| Formula | Symmetry | System | Theory | Remark | Heat of formation [eV per atom] | expt. |
|---|---|---|---|---|---|---|
| Cu2CdGeTe4 | I-4, #82 | - | PET-OMAD-S (machine-learned potential) | - | -0.11 | - |
| Al2SbAs | Ima2, #46 | - | PET-OMAD-S+D3(BJ) (machine-learned potential) | - | -0.16 | - |
| SnSiO4 | Cmmm, #65 | - | SevenNet-l3i5+D3(BJ) (machine-learned potential) | - | -2.12 | - |
| GeTe | P-6m2, #187 | - | SCAN | doubtful: it includes the strain energy of another functional's geometry | 0.15 | GeTe (R3m): formation enthalpy = -32.64 kJ/mol (298 K) |
| TiNbCo4Al2 | P-4m2, #115 | - | GGA-PBE | - | -0.29 | - |
| ScIn2AlO6 | R3, #146 | - | GGA-PBEsol | - | -2.44 | - |
| CaPbPt3O8 | R3m, #160 | - | SevenNet-0 (machine-learned potential) | - | -1.07 | - |
| InGa2AlAs4 | Pm | - | GGA-PBE | - | -0.33 | - |
| MgCo2O4 | Fd-3m | started as I41/amd | GGA-PBE | - | -1.54 | - |
| Ru4GeSi3 | R3, #146 | - | DFT-LDA | - | -0.58 | - |
| WSSe | P-6m2 | - | PBE+D3(BJ) | - | -0.75 | - |
| Cd4S3Te | P3m1, #156 | - | MACE-MPA-0 (machine-learned potential) | - | -0.57 | - |
| YN | P4/nmm | - | WC | - | -1.60 | YN (fcc, Fm-3m): formation enthalpy = -71.5 kcal/mol, or -1.55 eV/atom (298 K) |
| TiSiC2 | R3m | - | rev-vdW-DF2 | - | -0.15 | - |
| HfTiZr2S8 | I-42m, #121 | - | GGA-PBE | - | -1.26 | - |
| Ag3Ga4 | I4/mmm | - | PET-OMAD-S (machine-learned potential) | - | 0.01 | - |
| Ga4AlPSb4 | Cm, #8 | - | PW91 | doubtful: it includes the strain energy of another functional's geometry | -0.21 | - |
| PdFe | P-6m2 | - | SevenNet-0 (machine-learned potential) | - | -0.06 | - |
| GdOs2C2 | Fddd, #70 | - | PBE+U | - | 0.08 | - |
| Al4PAs2Sb | P3m1, #156 | - | revPBE+D3(BJ) | doubtful: it includes the strain energy of another functional's geometry | -0.25 | - |
| In6P3AsSb2 | Pm, #6 | - | SevenNet-0 (machine-learned potential) | - | -0.15 | - |
| CdZn2Al2O6 | R3m, #160 | - | GGA-PBEsol | - | -2.04 | - |
| CdI2-type SnSe2 | - | - | PBE+D3(BJ) | - | -0.37 | formation enthalpy = -124.7 kJ/mol (298 K) |
| YTaO4 | I-4m2 | - | MACE-MPA-0 (machine-learned potential) | - | -3.37 | YTaO4 (M' monoclinic, P2/c): formation enthalpy = -2067 kJ/mol (powder, 298 K, oxide melt solution calorimetry with literature oxide enthalpies) |